formula  symmetry  case  theory  remark  result  lab value
tetragonal Mn9PtNi2 intermetallic  No. 123  -  PET-OMat-S (machine-learned potential)  not the ground state  formation energy per atom -0.10 eV per atom  -
rhombohedral Ta3Mn3Al2 intermetallic  No. 160  lattice parameters set to V3Mn3Al2 values  DFT (PBEsol)  -  magnetic moment per atom 0.00 μB/atom  -
hexagonal rhenium bismuth sulfide (Re3Bi2S3)  No. 189  -  PET-OMAD-S (machine-learned potential)  -  atomic volume 19.0 Å³ per atom  -
L21 CrFe2Al  -  -  DFT-LDA  doubtful  DOS near E_F (about ±0.4 eV) 1.010 states/eV per atom  -
trigonal PbSi2CGe2  No. 156  -  DFT (PBEsol)  -  cell parameter a 3.218 Å; c lattice constant 12.24 Å; ρ 6.362 g cm⁻³; average nearest-neighbor distance 2.270 Å  -
monoclinic Sn2Zn3SeTe4  No. 8  -  DFT (PBEsol)  -  average first-shell bond length around the Zn site 3.061 Å  -
tetragonal Na2Ba2H3F3  No. 115  pressurized to 12 GPa  PW91  -  calculated electronic band gap 3.71 eV  -
CuGaSSe  Cc  -1.2% biaxial strain in the (100) plane  PET-MAD-S 1.6 (machine-learned potential)  -  strain energy E_s 2.614 meV atom⁻¹; ⟨σ_∥⟩ (tension positive) -1.726 GPa  -
SiGe3C4  P-43m  -  r2SCAN+D3(BJ)  -  electron band mass 0.36 mₑ  -
orthorhombic HfWNi2 intermetallic  No. 47  -  SevenNet-l3i5 (machine-learned potential)  doubtful: it relaxed to a cell whose proportions differ from the given one's by over 8%  frequency of the lowest Γ-point optical mode (negative values denote imaginary frequencies) 52.50 1/cm  -
one-dimensional long-period superstructure PdCu3  No. 123  -  DFT (PBE)  -  atomic volume 12.9 Å³ per atom  PdCu3 (P4mm): volume 12.61 Å³/atom (diffraction)
orthorhombic hafnium zirconium oxide (HfZr3O8)  No. 38  +3% isotropic strain within the (001) plane  DFT (PBEsol)  -  atomic volume 11.6 Å³ per atom  -
tetragonal Zn3SeTe2  No. 119  -  DFT (PBEsol)  -  cell parameter a 4.199 Å; c lattice constant 17.69 Å; ρ 5.647 g cm⁻³; average nearest-neighbor distance 2.546 Å; min. Zn–1NN distance 2.485 Å; first-shell Zn bond distance (max.) 2.608 Å  -
rhombohedral tin silicide (Sn3Si7)  No. 160  -  DFT (PBEsol)  -  formation energy per atom 0.15 eV per atom  -
tetragonal silver indium selenide  -  -  DFT (r2SCAN)  without LO-TO splitting  highest Γ-point phonon frequency 207 1/cm  highest zone-centre phonon 219 cm⁻¹ (single crystal, polarised far-infrared reflectivity at room temperature)
RhPt  R-3m  -1.6% biaxial strain in the (0001) plane  DFT (PBEsol)  -  cell parameter a 2.684 Å; c lattice constant 13.46 Å; ρ 17.67 g cm⁻³; average nearest-neighbor distance 2.684 Å; min. Rh–1NN distance 2.684 Å; first-shell Rh bond distance (max.) 2.727 Å  -